Volume, by material and method

P3N3F6 (Pnma)
- lab: 15.39 Å³/atom (diffraction)
- lab: 15.15 Å³/atom (193 K, diffraction)
- calculated, r2SCAN meta-GGA: 14.99 Å³/atom
- calculated, r2SCAN+rVV10: 13.82 Å³/atom

Pb2O3 (P21/c)
- lab: 15.28 Å³/atom (diffraction)
- calculated, DFT (PBEsol): 15.43 Å³/atom
- calculated, DFT-LDA: 14.89 Å³/atom
- calculated, DFT (PBE): 16.31 Å³/atom

Cd(HF)(AsF6)2 (P21/c)
- lab: 13.16 Å³/atom (200 K, diffraction)
- calculated, PBE0: 14.13 Å³/atom
- calculated, r2SCAN meta-GGA: 13.25 Å³/atom

NdCrO4 (I41/amd)
- lab: 14.26 Å³/atom (diffraction)
- calculated, HSE06 hybrid DFT: 14.27 Å³/atom
- calculated, DFT (PBEsol): 13.79 Å³/atom
- calculated, PBE0: 14.27 Å³/atom

C52H62Si2 (P-1)
- lab: 9.34 Å³/atom (123 K, diffraction)
- calculated, r2SCAN+D3(BJ): 9.074 Å³/atom
- calculated, MACE-MPA-0+D3(BJ) (machine-learned potential): 9.794 Å³/atom

CeAuIn (P-62m)
- lab: 24.27 Å³/atom (diffraction)
- calculated, r2SCAN meta-GGA: 24.78 Å³/atom
- calculated, DFT (PBE): 24.85 Å³/atom

Nb7Fe3B8 (P6/mmm)
- lab: 11.01 Å³/atom (295 K, diffraction)
- calculated, r2SCAN meta-GGA: 11.04 Å³/atom
- calculated, DFT (PBE): 11.03 Å³/atom

BaGdCuSe3 (Cmcm)
- lab: 25.84 Å³/atom (153 K, diffraction)
- calculated, r2SCAN+rVV10: 25.8 Å³/atom
- calculated, DFT (PBE): 26.62 Å³/atom
- calculated, PBE+U: 26.72 Å³/atom

La6Mg23Sb (Fm-3m)
- lab: 26.54 Å³/atom (298 K, diffraction)
- calculated, r2SCAN meta-GGA: 26.54 Å³/atom

Eu11Zn6As12 (C2/m)
- lab: 25.09 Å³/atom (200 K, diffraction)
- calculated, r2SCAN+rVV10: 23.87 Å³/atom

C6H7AuN4 (P-1)
- lab: 12.07 Å³/atom (295 K, diffraction)
- calculated, r2SCAN+rVV10: 10.96 Å³/atom

ThRu3B2 (P6/mmm)
- lab: 13.54 Å³/atom (diffraction)
- calculated, r2SCAN+SOC: 13.5 Å³/atom
- calculated, DFT (PBEsol): 13.24 Å³/atom
- calculated, DFT (PBE): 13.64 Å³/atom

galena (PbS) (Fm-3m)
- lab: 25.91 Å³/atom (150 K, diffraction)
- lab: 26.06 Å³/atom (250 K, diffraction)
- lab: 25.98 Å³/atom (200 K, diffraction)
- lab: 25.86 Å³/atom (120 K, diffraction)
- calculated, r2SCAN meta-GGA: 26.65 Å³/atom
- calculated, PBE0: 26.55 Å³/atom
- calculated, DFT (PBE): 27.08 Å³/atom

RbInI4 (R3c)
- lab: 47.20 Å³/atom (diffraction)
- calculated, r2SCAN+rVV10: 45.5 Å³/atom

HoAl3 (R-3m)
- lab: 18.98 Å³/atom (diffraction)
- calculated, DFT (PBE): 19.29 Å³/atom
- calculated, r2SCAN meta-GGA: 18.98 Å³/atom

Ag7PbP3S12 (P21/c)
- lab: 21.37 Å³/atom (293 K, diffraction)
- calculated, DFT (PBEsol): 20.78 Å³/atom
- calculated, OFR2: 21.16 Å³/atom
- calculated, r2SCAN meta-GGA: 21.88 Å³/atom